Simulation summary

| Compound | Symmetry | System | experimental value | Functional | Remark | Result |
|---|---|---|---|---|---|---|
| As<sub>4</sub>SO<sub>7</sub> | No. 2 | - | - | SOGGA | - | hole effective mass m<sub>h</sub>* harmonically averaged over directions 1.527 m_0 |
| KYHfTiO6 | F-43m | on the lattice of KLaHfTiO6 | - | DFT (LDA) | doubtful | hole effective mass m<sub>h</sub>* harmonically averaged over directions 1.177 m_0 |
| TiMnPdCd | No. 47 | +1.5% equibiaxial strain in (010), other strain components zero | - | MS0 | doubtful | net spin moment 0.44 Bohr magnetons per atom |
| Ru<sub>2</sub>Ir<sub>3</sub>Co | No. 38 | - | - | SevenNet-0 (machine-learned potential) | - | atomic volume 13.9 A^3/atom |
| Ta<sub>6</sub>FeP<sub>2</sub> | No. 189 | - | - | DFT-r2SCAN | - | second-order elastic constant C<sub>33</sub> 342.4 GPa; second-order elastic constant C<sub>44</sub> 105.8 GPa; ν (Hill average) 0.307; longitudinal wave speed c<sub>L</sub> in a polycrystal 5.113 km/s; aggregate shear-wave velocity V<sub>S</sub> 2.696 km/s; Debye temperature (elastic) 359.2 K |
| Cu<sub>2</sub>HgSnS<sub>3</sub>Te | No. 8 | [001]–[010] shear strain: +1.8% | - | DFT-PBEsol | - | nearest-neighbor distance averaged over all atoms 2.372 Å; shortest bond length from S to its first coordination sphere 2.258 Å; distance from S to its farthest first-shell neighbor 2.595 Å |
| NaMg<sub>2</sub>AlSeS<sub>3</sub> | No. 8 | +1% (010) biaxial strain | - | DFT-HSE06 | doubtful | hole effective mass m<sub>h</sub>* harmonically averaged over directions 1.751 m_0 |
| Ba1 Fe1 O6 Se1 | C2, monoclinic | parallel spins | - | PBE0 | - | net spin moment 0.22 Bohr magnetons per atom |
| ilmenite-type ZnGeO<sub>3</sub> | No. 148 | -2.25% (11-20) biaxial strain | - | rigid-ion Morse (force field) | - | strain energy per atom 12.19 meV per atom; ⟨σ<sub>∥</sub>⟩ (tension positive) -9.306 GPa |
| VCd<sub>3</sub> | No. 221 | - | - | DFT-r2SCAN | - | second-order elastic constant C<sub>12</sub> 63.82 GPa; second-order elastic constant C<sub>44</sub> 40.52 GPa; largest local magnetic moment (spin contribution) 2.708 μB; ν (Hill average) 0.342; longitudinal wave speed c<sub>L</sub> in a polycrystal 3.611 km/s; aggregate shear-wave velocity V<sub>S</sub> 1.770 km/s |
| Hf<sub>2</sub>N<sub>2</sub>Se | No. 71 | - | - | DFT-r2SCAN | doubtful: two programs disagree under PBEsol | refractive index at 193 nm 1.976 |
| rock-salt YN | Fm-3m | - | volume 14.50 Å³/atom (diffraction) | TM | - | atomic volume 14.6 A^3/atom |
| Cd<sub>5</sub>ZnS<sub>4</sub>TeSe | No. 6 | - | - | DFT-PBEsol | - | hole effective mass m<sub>h</sub>* harmonically averaged over directions 0.233 m_0 |
| Hf<sub>9</sub>Cd<sub>3</sub>CN<sub>2</sub> | No. 164 | - | - | SevenNet-0 (machine-learned potential) | - | heat of formation -0.70 eV atom⁻¹ |
| WCl6 | R-3 | - | - | rev-vdW-DF2 | doubtful | electron effective mass 1.01 m_0 |
| B19 MoIr | No. 51 | - | - | DFT-r2SCAN | doubtful: two programs disagree under PBEsol | refractive index at 589 nm 5.026; k at 589 nm 3.036; k at 193 nm 2.972 |
| Cu<sub>2</sub>CdGeSe<sub>2</sub>Te<sub>2</sub> | No. 42 | -2.4% strain applied along the [100] axis | - | DFT-PBEsol | - | atomic volume 25.0 A^3/atom |
| Zr4MnPd3 | P4/mmm | - | - | DFT-PBEsol | - | atomic volume 17.3 A^3/atom |
| PbSiN<sub>2</sub> | No. 122 | constrained to the CaSiN<sub>2</sub> lattice | - | SCAN+rVV10 | - | calculated smallest direct gap 1.185 eV |
| NbW<sub>2</sub>AlC<sub>2</sub> | No. 194 | - | - | SevenNet-l3i5 (machine-learned potential) | - | bulk modulus B<sub>0</sub> 236 GPa |
| CaLaSeS | No. 99 | - | - | DFT-r2SCAN | - | bulk modulus B<sub>0</sub> 67 GPa |
| MnCo<sub>5</sub>Ga<sub>6</sub> | No. 65 | - | - | DFT-r2SCAN | doubtful | atomic volume 12.1 A^3/atom |
| NaInMoF<sub>6</sub> | No. 149 | constrained to the NaInTiF<sub>6</sub> lattice | - | DFT-PBEsol | - | bulk modulus B<sub>0</sub> 26 GPa |
| Ti<sub>2</sub>CoAl<sub>3</sub> | No. 194 | - | - | GAM | - | net spin moment 0.29 Bohr magnetons per atom |